Simulation summary

Nb5Sn3C [P63/mcm] by r2SCAN -> crystallographic density D$_{x}$ 8.677 g/cc, mean nearest-neighbor separation 2.562 angstrom, a-axis lattice constant 8.089 angstrom, lattice parameter c 5.624 angstrom, average distance from the Sn site to its 11 nearest neighbors 2.989 angstrom
Hg$_{3}$Zn$_{2}$Se$_{5}$ [Cm, no. 8], +3% uniaxial strain along [100] by r2SCAN (remark: doubtful: the gap is so narrow that the bands may be crossed or inverted) -> calculated minimum direct band gap 0.033 eV
SnSi$_{5}$C$_{6}$ [R3, no. 146], -1% uniaxial strain along [0001] by GFN1-xTB (tight binding) -> conduction-band effective mass 0.62 mₑ
Cd$_{3}$Ag$_{2}$Zn [Cmmm, no. 65] by MACE-MPA-0 (machine-learned potential) -> E$_{f}$ 0.0 eV atom⁻¹
NbVReMoB$_{4}$ [Amm2, no. 38], +0.5% biaxial strain in the (100) plane by PET-OMAD-S (machine-learned potential) -> average volume per atom 10 Å3/atom
ScGeBiTe$_{4}$, 2D sheet, +1.5% biaxial strain in its plane by HSE06 -> mean nearest-neighbor separation 2.967 angstrom, vertical distance between the top and bottom atoms 10.47 angstrom, d$_{min}$(Sc–first shell) 2.862 angstrom, first-shell Sc bond distance (max.) 3.114 angstrom
Zr2TaVGe2 [Immm] by SG4 -> average volume per atom 17 Å3/atom
LaZn$_{3}$O$_{4}$ [Pm-3n, no. 223] by PBEsol -> near-Fermi-level density of states (DOS, window half-width ≈ 0.4 eV) 0.170 states/eV per atom, Voigt–Reuss–Hill shear modulus 45.72 GPa, VRH Young's modulus 123.8 GPa, second-order elastic constant C$_{11}$ 253.3 GPa, second-order elastic constant C$_{12}$ 84.18 GPa, second-order elastic constant C$_{44}$ 29.51 GPa
IrCo5 [P-62m], +3.6% shear strain between [1-100] and [0001] by HSE06 (remark: doubtful: the cell isn't fully relaxed) -> near-Fermi-level density of states (DOS, window half-width ≈ 0.2 eV) 0.302 states/eV per atom, spin polarization near E$_{F}$ -16.75 %, maximum spin magnetic moment on a single atom 2.220 μ_B, strain energy -14.32 meV per atom, shear component of the stress tensor 0.742 GPa
ZrTiCo$_{2}$ [Fm-3m, no. 225] by EAM (force field) -> average volume per atom 15 Å3/atom
YPd$_{2}$Sn$_{2}$ [P4/nmm, no. 129] by r2SCAN (remark: without LO-TO splitting) -> top zone-centre optical mode 224 cm-1
Pb$_{2}$MgNSb [P4/mmm, no. 123] by PET-OMat-S (machine-learned potential) -> Voigt–Reuss–Hill shear modulus 26.28 GPa, VRH Young's modulus 68.74 GPa, second-order elastic constant C$_{11}$ 95.59 GPa, second-order elastic constant C$_{12}$ 30.44 GPa, second-order elastic constant C$_{13}$ 41.75 GPa, second-order elastic constant C$_{33}$ 126.7 GPa
VW [Cmmm, no. 65] by r2SCAN -> near-Fermi-level density of states (DOS, window half-width ≈ 0.2 eV) 0.910 states/eV per atom, mean magnitude of the group velocity on the Fermi surface 4.944 10⁵ m/s, Voigt–Reuss–Hill shear modulus 80.15 GPa, VRH Young's modulus 217.7 GPa, Poisson's ratio (Hill) 0.358, v$_{L}$ (polycrystal) 5.211 km s⁻¹
Fe$_{2}$Pd$_{3}$Ni$_{3}$ [Pmmm, no. 47], -3% biaxial strain in the (001) plane, other dimensions held by r²SCAN+rVV10 -> near-Fermi-level density of states (DOS, window half-width ≈ 0.2 eV) 0.584 states/eV per atom, spin polarization near E$_{F}$ -56.07 %, maximum spin magnetic moment on a single atom 3.341 μ_B, orbital moment m$_{orb}$ of the most strongly magnetic element 0.046 μ_B, strain energy 35.03 meV per atom, average in-plane normal stress (+ tensile, − compressive) -16.08 GPa
FeMnPtAu5 [Pmm2] by PBEsol -> average volume per atom 16 Å3/atom
Cd$_{5}$OTe$_{4}$ [I-4m2, no. 119] by SevenNet-0+D3(BJ) (machine-learned potential) (remark: doubtful: it relaxed to a cell whose proportions differ from the given one's by over 8%) -> average volume per atom 30 Å3/atom
Al$_{6}$TeSe$_{2}$S$_{3}$ [P3m1, no. 156] by HSE06+D3 -> calculated minimum direct band gap 2.036 eV, median ħω of optical transitions 6.311 eV
AlN [P6$_{3}$/mmc, no. 194] by r2SCAN -> calculated minimum direct band gap 3.029 eV; vs expt.: AlN (F-43m): smallest direct gap = 5.93 eV (film, spectroscopic ellipsometry)
In$_{2}$Ga$_{2}$P$_{3}$As [P3m1, no. 156] by r2SCAN -> average volume per atom 24 Å3/atom
C$_{4}$H$_{10}$N$_{2}$O$_{4}$ [P2$_{1}$2$_{1}$2$_{1}$, no. 19], at 2 GPa by HSE06+D3(BJ) -> lowest optical-branch frequency at the BZ center (negative for an imaginary mode) 54.34 cm-1
SbAl4PAs4 [R3m] by SCAN -> E$_{f}$ -0.4 eV atom⁻¹
Bi$_{2}$Te$_{3}$ [R-3m, no. 166], at 3 GPa by HSE06 -> calculated band-gap energy 0.0 eV; vs expt.: Bi2Te3 (rhombohedral tetradymite, R-3m) at ambient pressure: band gap = 0.13 eV (earlier experiments)
HfSeH$_{2}$ [R3m, no. 160] by vdW-DF2 -> lowest optical-branch frequency at the BZ center (negative for an imaginary mode) 146.0 cm-1
SnNb2O6 [C2/c], +1.5% biaxial strain in the (001) plane by r2SCAN -> a-axis lattice constant 17.43 angstrom, b-axis lattice constant 4.963 angstrom, lattice parameter c 5.526 angstrom, crystallographic density D$_{x}$ 5.568 g/cc, mean nearest-neighbor separation 1.917 angstrom, d$_{min}$(Nb–first shell) 1.840 angstrom; vs expt.: SnNb2O6 (C2/c): a = 17.12 Å (film, 20 nm, X-ray diffraction, on the paper's own axes)